{"formula": "potassium gold bromide (K2AuBr4)", "sg": "P4/mmm", "case": "neutral V(Br), 28-atom supercell", "xc": "vdW-DF3-opt2", "density of states within about 0.4 eV of the Fermi energy [states/eV per atom]": 0.264}
{"formula": "Pb3SnSe3Te", "sg": "Amm2", "xc": "SOGGA11-X", "calculated largest gap near EF [eV]": 1.497, "calculated energy gap between occupied and unoccupied states [eV]": 1.497}
{"formula": "ordered Hg0.5Zn0.5S0.75Se0.25", "sg": "Cm", "case": "I(Se), 1 out of 4", "xc": "HSE06", "calculated largest gap near EF [eV]": 1.156, "calculated energy gap between occupied and unoccupied states [eV]": 0.000}
{"formula": "TiW4", "sg": "I4/m", "case": "(110) surface, 10.0 Å film", "xc": "r2SCAN+rVV10", "E_surf [J m-2]": 4.37}
{"formula": "Ti-Mo-Bi compound Ti2MoBi", "sg": "P4/mmm", "case": "Ta(Ti), 1 out of 16", "xc": "SG4", "remark": "doubtful: it includes the strain energy of another functional's geometry", "ΔE_sub [eV]": 0.78}
{"formula": "Mg-Pt-Pd-Zn compound Mg3PtPd2Zn3", "sg": "P-62m", "case": "Cd(Zn), 1 out of 9", "xc": "r2SCAN", "ΔE_sub [eV]": 0.13}
{"formula": "ordered Pb2SnS1.5Se1.5", "sg": "Cm", "case": "Tl(Pb) (site 1 of 4), 25% Tl doping", "xc": "HLE17", "calculated largest gap near EF [eV]": 0.758, "calculated energy gap between occupied and unoccupied states [eV]": 0.000}
{"formula": "potassium strontium cadmium oxide (K2SrCd2O4)", "sg": "C2/m", "case": "neutral O(i), pure-element reservoirs, 27-atom supercell", "xc": "MACE-MPA-0 (machine-learned potential)", "formation energy [eV]": 0.05}
{"formula": "ordered Mg0.25Cd0.625Zn0.125S", "sg": "Cm", "case": "neutral Mg(i), 32-atom supercell", "xc": "GW (G0W0 from PBEsol)", "calculated largest gap near EF [eV]": 1.490, "calculated energy gap between occupied and unoccupied states [eV]": 1.490}
{"formula": "In3Al2Sb5", "sg": "I-4m2", "case": "neutral Sb vacancy (next to 2 Al and 2 In), 30-atom cell, from the pure elements", "xc": "LDA", "remark": "doubtful: it includes the strain energy of another functional's geometry", "formation energy [eV]": 3.12}
{"formula": "titanium germanide (Ti10Ge7)", "sg": "P-31m", "case": "Mn(Ti) (site 2 of 3), 1 out of 20", "xc": "r2SCAN", "density of states within about 0.4 eV of the Fermi energy [states/eV per atom]": 0.636, "spin polarization near the Fermi level [%]": 3.36, "net magnetic moment of the simulation cell (spin only) [μB]": 1.25, "maximum local spin moment [μB]": 3.378}
{"formula": "sodium lithium lanthanum phosphide (NaLi2LaP2)", "sg": "P-3m1", "xc": "HSE06", "cell parameter a [Å]": 4.309, "c-axis lattice parameter [Å]": 7.090, "density [g/cm³]": 3.462, "mean nearest-neighbor separation [Å]": 2.680, "smallest interatomic separation [Å]": 2.574}
{"formula": "Ga6NAs4Sb", "sg": "Cm", "case": "neutral Ga vacancy (site 3 of 6), 36-atom cell, from the pure elements", "xc": "r2SCAN", "formation energy [eV]": 1.80}
{"formula": "Mg2La3Au3Sn", "sg": "Amm2", "case": "Ga substituting for Mg, 1 in 8", "xc": "HSE06", "remark": "doubtful: it includes the strain energy of another functional's geometry", "ΔE_sub [eV]": -0.18}
{"formula": "L12 CoPt3", "xc": "SCAN+rVV10", "remark": "doubtful: the run may have ended in a false, metastable or unconverged electronic or spin state", "net magnetization [Bohr magnetons per atom]": 0.80, "observed": "saturation moment per atom = 0.61 μB"}
{"formula": "titanium tantalum carbide (TiTa5C3)", "sg": "R3", "case": "Zr(Ta) (site 2 of 3), 1 out of 20", "xc": "HSE06", "density of states within about 0.4 eV of the Fermi energy [states/eV per atom]": 0.372}
{"formula": "Ga6P2AsSb3", "sg": "P3m1", "case": "neutral Sb-on-P antisite (site 1 of 2), 36-atom cell", "xc": "r2SCAN50", "calculated largest gap near EF [eV]": 2.369, "calculated energy gap between occupied and unoccupied states [eV]": 2.369}
{"formula": "tantalum selenide (TaSe2)", "sg": "R-3m", "xc": "HSE06+D3(BJ)", "calculated bandgap energy [eV]": 0.00, "observed": "TaSe2 (2H, P63/mmc): band gap = 0 eV (a metal, no gap)"}
{"formula": "ordered Mg0.25Cd0.75Te", "sg": "Cm", "case": "(010)-oriented surface, t_film = 9.2 Å", "xc": "r2SCAN", "calculated lowest direct bandgap [eV]": 2.319}
{"formula": "cesium telluride (CsTe4)", "sg": "P21/c", "case": "neutral V(Cs), supercell size: 40 atoms, chemical potential limit: Cs-rich", "xc": "r2SCAN", "formation energy [eV]": 3.06}
{"formula": "BaPtZn", "sg": "P-6m2", "xc": "HSE06", "remark": "doubtful: it includes the strain energy of another functional's geometry", "E_form [eV/atom]": -0.71}
{"formula": "NbPd2Al3", "sg": "P4/mmm", "case": "(101) surface, 8.5 Å film", "xc": "HSE06", "remark": "doubtful: it includes the strain energy of another functional's geometry", "E_surf [J m-2]": 1.92}
{"formula": "SrBi2HfS5O", "sg": "P1", "xc": "MACE-MPA-0 (machine-learned potential)", "mean atomic volume [Å^3/atom]": 25.6}
{"formula": "gold antimonide (Au3Sb2)", "sg": "P21/c", "case": "neutral Sb(Au) (4-fold site), supercell size: 30 atoms, chemical potential limit: Sb-rich", "xc": "WC", "remark": "doubtful: it includes the strain energy of another functional's geometry", "formation energy [eV]": 0.06}
{"formula": "Sc3GeN2", "sg": "P63/mmc", "case": "C(N), 1 out of 12", "xc": "HSE06", "ΔE_sub [eV]": 2.40}
{"formula": "potassium titanium fluoride (K2TiF5)", "sg": "Immm", "case": "(100)-oriented surface, t_film = 6.0 Å", "xc": "PBEsol", "remark": "doubtful: the gap is so narrow that the bands may be crossed or inverted", "calculated bandgap energy [eV]": 0.11}
{"formula": "La-In compound La2In", "sg": "Pnma", "case": "(001)-oriented surface, t_film = 19.5 Å", "xc": "BLYP", "remark": "doubtful: it includes the strain energy of another functional's geometry", "E_surf [J m-2]": 0.67}
{"formula": "ordered ZnS0.2Te0.8", "sg": "Cm", "case": "Ga(Zn) (next to 4 Te), 1 out of 25", "xc": "HSE06", "remark": "doubtful: it includes the strain energy of another functional's geometry", "ΔE_sub [eV]": 1.66}
{"formula": "ordered Mg0.25Cd0.75Se0.25Te0.75", "sg": "R3m", "case": "neutral V(Se), pure-element reservoirs, 32-atom supercell", "xc": "r2SCAN", "formation energy [eV]": 3.76}
{"formula": "iron gallium germanide (Fe6GaGe)", "sg": "Fm-3m", "xc": "r2SCAN", "net magnetization [Bohr magnetons per atom]": 1.86}
{"formula": "AgFeS2O8", "sg": "C2/m", "case": "Mn(Fe), 1 out of 4", "xc": "r2SCAN", "remark": "not the ground state", "net magnetic moment of the simulation cell (spin only) [μB]": 19, "maximum local spin moment [μB]": 4.076}
{"formula": "NbNi", "sg": "P4/mmm", "case": "(110) surface, 5.7 Å film", "xc": "PET-OMat-S (machine-learned potential)", "E_surf [J m-2]": 2.15}